First-principles data

When a (100) slab of ordered W0.5Mo0.5Si2 (t_film ≈ 8 Å, surface ∥ parent {001}_tet, Ge replacing the outermost Si) is calculated with LDA, the D(E) averaged from about 0.2 eV below to about 0.2 eV above EF is 0.581 states/eV per atom.
When the (0001) surface of HfSn2 [P6222] (5.1 Å film) is calculated with PBEsol, the D(E) averaged from about 0.2 eV below to about 0.2 eV above EF is 0.841 states/eV per atom.
When a (001)-oriented surface of cubic europium(II) sulfide [Fm-3m] (film thickness 11.4 Å) is calculated with PBEsol (remark: doubtful), the D(E) averaged from about 0.2 eV below to about 0.2 eV above EF is 0.869 states/eV per atom and the spin polarization around the Fermi energy is 81.98 %.
When hexagonal dimanganese phosphide [P-62m] is calculated with r2SCAN, the D(E) averaged from about 0.2 eV below to about 0.2 eV above EF is 0.633 states/eV per atom, the spin polarization around the Fermi energy is -62.41 % and the largest atomic spin magnetic moment is 2.962 μB. Experimentally, it has an ordered moment of 0.84 μB (for Mn, the largest, on two thirds of the pyramidal Mn, by neutron diffraction, on a polycrystal).
When a (100)-oriented surface of orthorhombic CoFe [Cmmm] (film thickness 7.0 Å) is calculated with PBEsol, the D(E) averaged from about 0.2 eV below to about 0.2 eV above EF is 1.014 states/eV per atom and the largest atomic spin magnetic moment is 2.913 μB.
We ran PBE on WC-type tantalum monocarbide and found that its D(E) averaged from about 0.2 eV below to about 0.2 eV above EF is 0.806 states/eV per atom and its average Fermi velocity is 3.749 10⁵ m/s.
When a (11-20)-oriented surface of hexagonal Fe3Ge2 [P-6m2] (film thickness 7.9 Å) is calculated with PBEsol, the D(E) averaged from about 0.2 eV below to about 0.2 eV above EF is 0.951 states/eV per atom, the spin polarization around the Fermi energy is -30.39 % and the largest atomic spin magnetic moment is 2.123 μB.
When a (110)-oriented surface of orthorhombic TiSiGe [F222] (film thickness 8.4 Å) is calculated with PBE, the D(E) averaged from about 0.2 eV below to about 0.2 eV above EF is 0.553 states/eV per atom.
We ran RPBE on the (110) surface of MnZnPd2 [Pmmm] (9.0 Å film) and found that its D(E) averaged from about 0.2 eV below to about 0.2 eV above EF is 0.391 states/eV per atom, its spin polarization around the Fermi energy is -18.39 % and its largest atomic spin magnetic moment is 4.055 μB.
When a (010)-oriented surface of orthorhombic ordered NiGe0.5Si0.5 [Pmc21] (film thickness 5.7 Å) is calculated with PBE, the D(E) averaged from about 0.2 eV below to about 0.2 eV above EF is 0.647 states/eV per atom.
We ran PW91 on a (110)-oriented surface of cubic tungsten [Im-3m] (film thickness 13.5 Å) and found that its D(E) averaged from about 0.2 eV below to about 0.2 eV above EF is 0.618 states/eV per atom.
We ran revPBE on HfTa2O6 [I4/mmm] and found that its D(E) averaged from about 0.2 eV below to about 0.2 eV above EF is 0.978 states/eV per atom.
When W2GeSi3 [Amm2] is calculated with rev-vdW-DF2 (remark: doubtful), the D(E) averaged from about 0.2 eV below to about 0.2 eV above EF is 0.125 states/eV per atom.
When the (111) surface of L12 Cu3Au [Pm-3m] (6.6 Å film) is calculated with PBE (remark: doubtful), the D(E) averaged from about 0.2 eV below to about 0.2 eV above EF is 0.503 states/eV per atom.
We ran r2SCAN on a (11-20)-oriented surface of rhombohedral TiCrC2 [R-3m] (film thickness 7.3 Å) and found that its D(E) averaged from about 0.2 eV below to about 0.2 eV above EF is 0.546 states/eV per atom.
We ran r2SCAN+rVV10 on monoclinic ZrSnS2Se2 [P2/m] (remark: doubtful) and found that its D(E) averaged from about 0.2 eV below to about 0.2 eV above EF is 0.091 states/eV per atom.
When tetragonal RuIrGeSi [P4mm] is calculated with r2SCAN, the D(E) averaged from about 0.2 eV below to about 0.2 eV above EF is 0.416 states/eV per atom.
We ran AM05 on delta′-niobium mononitride and found that its D(E) averaged from about 0.2 eV below to about 0.2 eV above EF is 0.209 states/eV per atom and its average Fermi velocity is 4.549 10⁵ m/s.
When a (110)-oriented surface of B2 ScRu (film thickness 13.6 Å) is calculated with PBEsol, the D(E) averaged from about 0.2 eV below to about 0.2 eV above EF is 0.906 states/eV per atom.
We ran PBE+D3(BJ) on a (100)-oriented surface of tetragonal Si2CGe [P-4m2] (film thickness 12.2 Å) and found that its D(E) averaged from about 0.2 eV below to about 0.2 eV above EF is 0.134 states/eV per atom.
When a 2D sheet of 2H-tantalum(IV) sulfide (5 ML) is calculated with PBE, the D(E) averaged from about 0.2 eV below to about 0.2 eV above EF is 0.743 states/eV per atom.
We ran PBEsol on orthorhombic Ni3Sb [Pmmn] and found that its D(E) averaged from about 0.2 eV below to about 0.2 eV above EF is 0.717 states/eV per atom.
When a (0001)-oriented surface of hexagonal Mn3Ge [P63/mmc] (film thickness 4.2 Å) is calculated with PBE, the D(E) averaged from about 0.2 eV below to about 0.2 eV above EF is 1.203 states/eV per atom, the spin polarization around the Fermi energy is -4.25 % and the largest atomic spin magnetic moment is 2.321 μB.
When WC-type tungsten mononitride is calculated with PBE+rVV10L, the D(E) averaged from about 0.2 eV below to about 0.2 eV above EF is 0.502 states/eV per atom and the average Fermi velocity is 7.191 10⁵ m/s.
We ran PBE+D3(BJ) on monoclinic HfZr2Se5Te [Cm] (remark: doubtful: the average over energy may be far from the value at the Fermi level itself, and can even change the other way) and found that its D(E) averaged from about 0.2 eV below to about 0.2 eV above EF is 0.145 states/eV per atom.
We ran SCAN on a (001)-oriented surface of orthorhombic Ta2NbGe6 [C222] (film thickness 20.3 Å) and found that its D(E) averaged from about 0.2 eV below to about 0.2 eV above EF is 0.551 states/eV per atom.
We ran PBE on a (10-11)-oriented surface of rhombohedral Fe4Co [R-3m] (film thickness 8.3 Å) (remark: doubtful) and found that its D(E) averaged from about 0.2 eV below to about 0.2 eV above EF is 2.103 states/eV per atom.
We ran PBEsol on a (100)-oriented surface of tetragonal TiNbO4 [I-4m2] (film thickness 5.9 Å) and found that its D(E) averaged from about 0.2 eV below to about 0.2 eV above EF is 0.378 states/eV per atom, its spin polarization around the Fermi energy is 7.55 % and its largest atomic spin magnetic moment is 0.059 μB.
We ran PBE on a (100)-oriented surface of T′-lanthanum cuprate [I4/mmm] (film thickness 4.0 Å) and found that its D(E) averaged from about 0.2 eV below to about 0.2 eV above EF is 0.231 states/eV per atom.
When a (110)-oriented surface of tetragonal RuRhAl2 [P4/mmm] (film thickness 8.4 Å) is calculated with BLYP, the D(E) averaged from about 0.2 eV below to about 0.2 eV above EF is 0.611 states/eV per atom.
When NiCu4 [C2/m] is calculated with LDA (VWN), the D(E) averaged from about 0.2 eV below to about 0.2 eV above EF is 0.433 states/eV per atom.
We ran LDA on half-Heusler MgCuSn and found that its D(E) averaged from about 0.2 eV below to about 0.2 eV above EF is 0.321 states/eV per atom and its average Fermi velocity is 10.65 10⁵ m/s.